Q: What does r2SCAN+D3(BJ) give for 1T-TiTe2 (space group P-3m1)?
A: The a-axis length is 3.781 angstrom and the lattice constant c is 6.547 angstrom.
Experimentally, it has a = 3.79, c = 6.45 Å (CdI2 type).

Task: estimate the GGA-PBEsol result for a (001)-cut slab of HfNi (about 8 Å thick).
Answer: a-axis length 3.214 angstrom, lattice parameter b 9.703 angstrom, mean nearest-neighbour distance 2.550 angstrom and thickness d from the bottommost to the topmost atom 5.932 angstrom

Q: What does GGA-PBE give for magnesite (MgCO3) (space group R-3c)?
A: The a-axis length is 4.685 angstrom and the lattice constant c is 15.18 angstrom.
In experiments on MgCO3 (R-3c), a = 4.63, c = 15.02 Å (magnesite).

Task: estimate the PBE+D3(BJ) result for Se on the S site (Se_S) in Ga2CS (space group R3m) (1 in 7).
Answer: a-axis length 3.523 angstrom, lattice constant c 18.51 angstrom, mean distance between the dopant and its 4 nearest neighbours 2.492 angstrom and change in cell volume per atom 1.094 %

Task: estimate the r²SCAN result for bixbyite Ga2O3.
Answer: a-axis length 9.264 angstrom
Experimentally, Ga2O3 (Ia-3) has a = 9.255 Å (film, X-ray diffraction).

Task: estimate the GGA-PBEsol result for TiTaSi4 (space group F222).
Answer: a-axis length 4.771 angstrom, lattice parameter b 8.237 angstrom, lattice constant c 8.577 angstrom, density 6.723 g/cm3, mean nearest-neighbour distance 2.532 angstrom and separation of the closest pair of atoms 2.515 angstrom

Q: What does GGA-PBEsol give for ordered Hf0.5Ti0.5O2 (space group I-4m2)?
A: The a-axis length is 3.880 angstrom and the lattice constant c is 10.06 angstrom.

Task: estimate the GGA-PBE result for CoRh2CuAl8 (space group Cmmm).
Answer: a-axis length 5.457 angstrom, lattice parameter b 8.501 angstrom, lattice constant c 8.476 angstrom, density 4.596 g/cm3, mean nearest-neighbour distance 2.500 angstrom and mean interatomic distance between rhodium and its 10 nearest neighbouring atoms 2.571 angstrom

Q: What does r²SCAN give for LiPF6 (space group R-3)?
A: The a-axis length is 4.789 angstrom and the lattice constant c is 12.56 angstrom.
In the lab, LiPF6 (R-3) shows a = 4.932, c = 12.65 Å (rhombohedral, hexagonal axes).

Q: What does GGA-PBE give for Ti2CN (space group Pmm2)?
A: The a-axis length is 2.689 angstrom, the lattice parameter b is 2.978 angstrom and the lattice constant c is 5.155 angstrom.

Q: What does GGA-PBE give for jacutingaite (Pt2HgSe3)?
A: The a-axis length is 7.509 angstrom and the lattice constant c is 5.478 angstrom.
Measurements on it find a = 7.348, c = 5.295 Å (jacutingaite, powder X-ray diffraction).

Q: What does PBE+D3(BJ) give for Sn on the Sb site (Sn_Sb) in Sb2Se2Te (space group R-3m) (under +3% of biaxial strain in the (0001) plane (on the ordered crystal's own axes), 1 in 14)?
A: The a-axis length is 4.232 angstrom, the lattice constant c is 27.81 angstrom, the mean distance between the dopant and its 6 nearest neighbours is 3.034 angstrom and the change in cell volume per atom is -0.560 %.

Task: estimate the GGA-PBE result for In4As3P (space group P-43m).
Answer: a-axis length 6.134 angstrom

Task: estimate the PBE+D3(BJ) result for ordered WSe0.25Te1.75 (space group Pm).
Answer: a-axis length 6.191 angstrom, lattice parameter b 3.455 angstrom, lattice constant c 13.46 angstrom, density 9.851 g/cm3, mean nearest-neighbour distance 2.716 angstrom and cell angle beta (conventional cell) 91.90 deg

Task: estimate the GGA-PBE result for Mn on the Rh site (Mn_Rh) in Rh2S3 (space group R-3c) (1 in 12).
Answer: a-axis length 5.996 angstrom, lattice constant c 15.85 angstrom, mean distance between the dopant and its 6 nearest neighbours 2.335 angstrom and change in cell volume per atom -0.427 %

Q: What does GGA-PBE give for In2Ga2PAs3 (space group Pmm2)?
A: The a-axis length is 4.162 angstrom, the lattice parameter b is 4.182 angstrom and the lattice constant c is 11.87 angstrom.

Q: What does DFT-LDA give for a 2D sheet of MgI2?
A: The a-axis length is 4.074 angstrom, the mean nearest-neighbour distance is 2.879 angstrom, the thickness d from the bottommost to the topmost atom is 3.319 angstrom and the mean interatomic distance between iodine and its 3 nearest neighbouring atoms is 2.879 angstrom.

Q: What does PBE+D3(BJ) give for Br on the S site (Br_S) in 2H-MoS2 (space group P63/mmc) (under +0.75% of biaxial strain in the (0001) plane, 1 in 16)?
A: The a-axis length is 3.173 angstrom, the lattice constant c is 12.16 angstrom, the mean distance between the dopant and its 3 nearest neighbours is 2.628 angstrom and the change in cell volume per atom is 0.807 %.

Q: What does GGA-PBE give for α-Sr3P2O8?
A: The a-axis length is 5.461 angstrom and the lattice constant c is 20.03 angstrom.
Measurements on Sr3P2O8 (R-3m) find a = 5.378, c = 19.754 Å (diffraction).

Q: What does r²SCAN give for Cl on the O site (Cl_O) in calcite (CaCO3) (1 in 24)?
A: The a-axis length is 5.090 angstrom, the lattice constant c is 17.22 angstrom, the average distance from the dopant site to its nearest neighbor is 2.406 angstrom and the change in cell volume per atom is 4.260 %.

Q: What does PBE+D3(BJ) give for Br substituting for Te in 1T-RhTe2 (space group P-3m1) (1 in 18)?
A: The a-axis length is 3.912 angstrom, the lattice constant c is 5.263 angstrom, the mean distance between the dopant and its 3 nearest neighbours is 2.636 angstrom and the change in cell volume per atom is -0.235 %.

Task: estimate the GGA-PBEsol result for a (010)-cut slab of Si2N2O (about 8 Å thick).
Answer: a-axis length 4.865 angstrom, lattice parameter b 8.921 angstrom, mean nearest-neighbour distance 1.648 angstrom and thickness d from the bottommost to the topmost atom 6.962 angstrom

Q: What does GGA-PBE give for Mo (space group Im-3m)?
A: The a-axis length is 3.163 angstrom, the density is 10.07 g/cm3, the mean nearest-neighbour distance is 2.739 angstrom and the separation of the closest pair of atoms is 2.739 angstrom.
When it is measured, a = 3.15 Å and the density is 10.24 g/cm³ (bcc, 293 K).

Task: estimate the GGA-PBEsol result for wurtzite CuCl (space group P63mc).
Answer: a-axis length 3.732 angstrom, lattice constant c 6.207 angstrom, density 4.390 g/cm3, mean nearest-neighbour distance 2.284 angstrom and separation of the closest pair of atoms 2.284 angstrom
In experiments on it, a = 3.91, c = 6.42 Å (wurtzite, high-temperature phase). In experiments on CuCl (nantokite, F-43m), the density is 4.134 g/cm³ (X-ray density).